DFT results

Cd<sub>4</sub>Zn<sub>2</sub>Se<sub>3</sub>Te<sub>3</sub> [Cm, no. 8] by GLLB-SC → effective mass of electrons 0.09 m_0
In<sub>3</sub>SbS<sub>2</sub>Se<sub>4</sub> [Cm, no. 8], +0.5% uniaxial strain parallel to [100] by PBE+D3(BJ) (remark: doubtful) → effective mass of electrons 0.13 m_0
K2SeBr6 [Fm-3m], +1% uniaxial strain along [110] by r2SCAN (remark: doubtful) → effective mass of electrons 0.36 m_0
InGa<sub>3</sub>O<sub>6</sub> [Cm, no. 8] by PW91 → effective mass of electrons 0.20 m_0
Ca<sub>2</sub>ZnN<sub>2</sub> [I4/mmm, no. 139] by LDA (VWN) → effective mass of electrons 1.25 m_0
CuInCl<sub>4</sub> [C2/m, no. 12] by PBE+D3(BJ) → effective mass of electrons 0.55 m_0
MgCd<sub>2</sub>ZnO<sub>4</sub> [P3m1, no. 156], -0.5% equibiaxial strain in (11-20) by PBE → effective mass of electrons 0.11 m_0
zinc telluride (ZnTe) [F-43m, no. 216], +3.6% equibiaxial strain in (001) by r2SCAN → effective mass of electrons 0.11 m_0; vs measured: unstrained ZnTe (F-43m): electron mass = 0.13 m_e
novgorodovaite (CaCH<sub>2</sub>O<sub>3</sub>Cl), -1% equibiaxial strain in (001) by r2SCAN (remark: doubtful) → effective mass of electrons 3.19 m_0
Sc<sub>2</sub>InAlN<sub>4</sub> [C2/m, no. 12] by PBE (remark: doubtful) → effective mass of electrons 0.64 m_0
calcium titanate (CaTiO<sub>3</sub>) [P4mm, no. 99], in the PbTiO<sub>3</sub> lattice by GLLB-SC (remark: doubtful) → effective mass of electrons 0.89 m_0
Sr<sub>2</sub>HfZrO<sub>6</sub> [P4/mmm, no. 123] by PBE+U → effective mass of electrons 0.52 m_0
GaB<sub>2</sub>N<sub>2</sub>P [Amm2, no. 38], in the AlB<sub>2</sub>N<sub>2</sub>P lattice by rVV10 → effective mass of electrons 0.41 m_0
wurtzite cadmium selenide, under biaxial strain of +2.4% in the (0001) plane, other dimensions fixed by PBE → effective mass of electrons 0.05 m_0; vs measured: unstrained CdSe (wurtzite, P63mc): electron mass = 0.13 m_e (300 K)
Zn<sub>2</sub>GaAl<sub>3</sub>O<sub>8</sub> [Cm, no. 8], -0.75% equibiaxial strain in (001) by PBEsol+D3(BJ) → effective mass of electrons 0.29 m_0
InScNP [P3m1, no. 156] by LDA → effective mass of electrons 0.74 m_0
GaAl<sub>4</sub>BN<sub>6</sub> [Cm, no. 8], external pressure of 9 GPa by PBE → effective mass of electrons 0.38 m_0
Pb2ScTaO6 [P4/mmm] by LDA (remark: doubtful) → effective mass of electrons 0.42 m_0
AlB<sub>2</sub>N<sub>3</sub> [R32, no. 155], external pressure of 1 GPa by rVV10 (remark: doubtful) → effective mass of electrons 0.71 m_0
BaSrTi2O6 [Amm2], +1.5% uniaxial strain along [001], other dimensions held by LDA → effective mass of electrons 0.62 m_0
Al2Se3 [R-3c], on the lattice of Al2S3 by LDA → effective mass of electrons 0.34 m_0
Rb<sub>2</sub>Ca<sub>2</sub>Cl<sub>5</sub>Br [Cmmm, no. 65], in the Cs<sub>2</sub>Ca<sub>2</sub>Cl<sub>5</sub>Br lattice by RPBE → effective mass of electrons 0.43 m_0
Ba4Zr3SnO12 [P4/mmm], +1% biaxial strain in the (001) plane by vdW-DF-cx → effective mass of electrons 0.58 m_0
In<sub>2</sub>Ga<sub>3</sub>AlAs<sub>6</sub> [P1, no. 1], -2.4% equibiaxial strain in (001) by PBEsol (remark: doubtful: it relaxed to a cell whose proportions differ from the given one's by over 8%) → effective mass of electrons 0.03 m_0
gamma-silicon nitride by BLYP → effective mass of electrons 0.39 m_0; vs measured: Si3N4 (amorphous): electron mass = 0.5 m_e (film, approximate value)
VReS4, sheet by AM05 → effective mass of electrons 0.54 m_0
InGaSSe, two-dimensional (2D) nanosheet, uniaxial strain of +2% parallel to the shortest primitive vector, no Poisson relaxation by PBEsol+D3(BJ) → effective mass of electrons 0.20 m_0
Ba<sub>2</sub>ZrPbO<sub>6</sub> [Fm-3m, no. 225], +0.75% equibiaxial strain in (111) by r2SCAN → effective mass of electrons 0.37 m_0
tantalum pentoxide (Ta<sub>2</sub>O<sub>5</sub>) [Cmmm, no. 65] by PBEsol (remark: doubtful) → effective mass of electrons 0.39 m_0
GaAl<sub>2</sub>N<sub>3</sub> [C222, no. 21], under biaxial strain of +3% in the (100) plane, other dimensions fixed by r2SCAN → effective mass of electrons 0.25 m_0
cadmium indium sulfide (CdIn<sub>2</sub>S<sub>4</sub>) [Fd-3m, no. 227], in the MgIn<sub>2</sub>S<sub>4</sub> lattice by PBE → effective mass of electrons 0.12 m_0; vs measured: unstrained CdIn2S4 (Fd-3m): electron mass = 0.18 m_e
GeHf<sub>3</sub>O<sub>8</sub> [C2, no. 5], applied [001]–[010] shear of +1.12% by WC → effective mass of electrons 0.81 m_0